First-principles data

Q: What does DFT (LDA) give for a (110) slab of 3C-SiC (film thickness: 4.6 Å, termination: H)?
A: The ionization potential is 5.41 eV.

Q: What does MACE-MPA-0+D3(BJ) (machine-learned potential) give for a (010) slab of VNbO<sub>5</sub> (No. 8) (7.4 Å thick)?
A: The surface energy is 0.62 J/m².

Task: estimate the rSCAN result for a two-dimensional crystal of 1T-TiSe<sub>2</sub> (No. 164) (2 ML).
Answer: density of states within about 0.2 eV of the Fermi level 0.242 states/eV per atom

Q: What does DFT (LDA) give for Ba3Sr3PbSnO2 (P-4m2)?
A: The formation energy is -1.61 eV per atom.

Q: What does DFT-PBEsol give for RbCsS<sub>3</sub> (No. 36)?
A: The lattice constant a is 7.635 Å, the lattice constant b is 10.40 Å, the lattice constant c is 7.800 Å, the density is 3.373 g/cm³, the mean distance to the nearest neighbour is 2.579 Å and the mean distance from Rb to its 9 nearest neighbours is 3.482 Å.

Q: What does DFT-PBE give for Li<sub>5</sub>Na<sub>3</sub>Se<sub>4</sub> (No. 215)?
A: The static dielectric constant is 10.3.

Task: estimate the r2SCAN+D4 result for H<sub>5</sub>As<sub>3</sub>O<sub>10</sub> (No. 2).
Answer: hole mass (harmonic mean over directions) 5.277 m_e

Task: estimate the PBE+D3(BJ) result for the (11-20) surface of Ge2SiC (P3m1) (3.6 Å film).
Answer: ionization potential 4.40 eV

Task: estimate the SevenNet-0 (machine-learned potential) result for MoWN<sub>2</sub> (No. 156).
Answer: volume 12.0 Å³ per atom

Task: estimate the rev-vdW-DF2 result for a two-dimensional crystal of CdI2-type PtSe<sub>2</sub> (2 ML).
Answer: electron affinity 4.71 eV

Q: What does DFT-PBEsol give for a neutral O vacancy defect (Vac<sub>O</sub>) (site 1 of 6) in Zn<sub>2</sub>CdMg<sub>3</sub>O<sub>6</sub> (No. 1) (24 atoms per supercell, pure elements as reference)?
A: The formation energy is 4.93 eV.

Q: What does MACE-MPA-0+D3(BJ) (machine-learned potential) give for a (110) slab of ZnMg<sub>4</sub>O<sub>5</sub> (No. 139) (6.3 Å thick)?
A: The surface energy is 1.19 J/m².

Task: estimate the DFT (LDA) result for a sheet of 3R-MoSe2 (R3m) (5 layers) (remark: doubtful).
Answer: ionization potential 5.24 eV

Q: What does HSE06@PBE give for a two-dimensional crystal of Ga<sub>2</sub>In<sub>4</sub>Se<sub>5</sub>S (remark: doubtful)?
A: The electron affinity is 3.83 eV.

Task: estimate the LAK result for SnGe5 (P3m1).
Answer: density of states within about 0.4 eV of the Fermi level 0.040 states/eV per atom

Q: What does DFT-PBE give for Y2Sc4In2CN7 (Cm) (close pair)?
A: The interaction energy of the pair (negative for attraction) is -0.383 eV.

Task: estimate the DFT-r2SCAN result for Sn at the Bi position (Sn_{Bi}) (site 2 of 2) in Al1 Bi2 Fe1 O6 (No. 146) (1 out of 8) (remark: not the ground state).
Answer: lattice constant a 5.466 Å, lattice constant c 13.58 Å, mean distance from the doped site to its 6 nearest neighbours 2.166 Å and change in volume per atom -1.034 %

Task: estimate the DFT-PBE result for MgKF<sub>3</sub> fluoroperovskite.
Answer: mean electronic relative permittivity 2.050, long-wavelength refractive index (mean over directions) 1.432 and birefringence (extraordinary less ordinary index) 0.000
As measured, MgKF3 (Pm-3m) has an electronic permittivity of 1.85 (single crystal, infrared reflectivity at room temperature) and a refractive index of 1.404 (at 632.8 nm).

Task: estimate the LDA+SOC result for a two-dimensional crystal of SnGeS<sub>2</sub>Se<sub>2</sub> (No. 6) (2 ML) (remark: doubtful: the gap is so narrow that the bands may be crossed or inverted).
Answer: calculated band gap 0.06 eV

Q: What does DFT-PBE give for the (001) surface of AuCuSn2 (Pnnm) (6.5 Å film)?
A: The density of states within about 0.2 eV of the Fermi level is 0.709 states/eV per atom.

Q: What does SevenNet-l3i5 (machine-learned potential) give for MgSnO2 (P21/m) (remark: doubtful: it relaxed to a cell whose proportions differ from the given one's by over 8%)?
A: The formation energy is -1.80 eV per atom.

Q: What does DFT-PBEsol give for a (010) slab of TiGeO<sub>4</sub> (No. 65) (12.9 Å thick)?
A: The electron affinity is 6.42 eV.

Task: estimate the HSEsol result for a (0001) slab of α-quartz SiO<sub>2</sub> (5.5 Å thick).
Answer: calculated smallest direct gap 5.237 eV
As measured, bulk SiO2 (P42/mnm) has an optical gap of 8.75 eV (single crystal, 290 K, optical absorption threshold).

Task: estimate the r2SCAN+rVV10 result for GaIn<sub>2</sub>AsP<sub>2</sub> (No. 9).
Answer: volume 24.3 Å³ per atom